Compound, Symmetry, System, Functional, Remark, Result, expt.
Mg6Pd2Cu, P-3m1, -, PET-MAD-S 1.6 (machine-learned potential), -, bulk modulus B_0 62 GPa, -
PtMo2W, No. 131, -, AM05, doubtful: it includes the strain energy of another functional's geometry, formation enthalpy -0.1 eV/atom, -
MgRuAl, Pmmm, -, HISS, -, DOS within ~0.2 eV of E_F 0.216 states/eV per atom; spin polarisation of the electronic states near the Fermi level 15.01 %; isotropic shear modulus μ (Hill approximation) 57.41 GPa; Young's modulus (Voigt–Reuss–Hill average) 145.9 GPa; max. atomic spin moment m_s 0.512 μB; VRH Poisson's ratio 0.271, -
ordered RbAgSe0.5Te0.5, No. 187, -, r2SCAN+SOC, -, average volume per atom 32 Å³ per atom, -
zinc-blende ZnS, F-43m, +1.6% biaxial strain in the (110) plane, PET-MAD-S 1.6 (machine-learned potential), without LO-TO splitting, highest Γ-point phonon frequency 270 1/cm, "unstrained ZnS (F-43m): highest zone-centre phonon 278 cm⁻¹ (at 16 K, by Raman scattering)"
PbSe2, No. 205, -, r2SCAN meta-GGA, without LO-TO splitting, highest Γ-point phonon frequency 270 1/cm, -
Pd6ZrSc, No. 123, -, DFT (PBEsol), -, DOS within ~0.2 eV of E_F 0.372 states/eV per atom; isotropic shear modulus μ (Hill approximation) 84.75 GPa; Young's modulus (Voigt–Reuss–Hill average) 220.2 GPa; single-crystal elastic constant C11 313.0 GPa; single-crystal elastic constant C12 90.45 GPa; single-crystal elastic constant C13 144.1 GPa, -
AlCsTe2, No. 40, -, r2SCAN meta-GGA, -, softest optical mode frequency at q = 0 (negative if unstable) 20.57 1/cm; ⟨ε_∞⟩ 3.929; long-wavelength refractive index n_∞ averaged over polarisation directions 1.982, -
SrBa3AsSbBr2, No. 6, -, DFT (PBEsol), -, formation enthalpy -1.6 eV/atom, -
Hf2PbSrS6, No. 44, -, DFT (PBEsol), doubtful, directionally averaged hole effective mass (harmonic mean) 0.880 mₑ, -
GaO, P63mc, -, PBEsol+D3, -, average volume per atom 13 Å³ per atom, -
BAl6N6As, No. 160, -, HSE06 hybrid DFT, -, formation enthalpy -1.0 eV/atom, -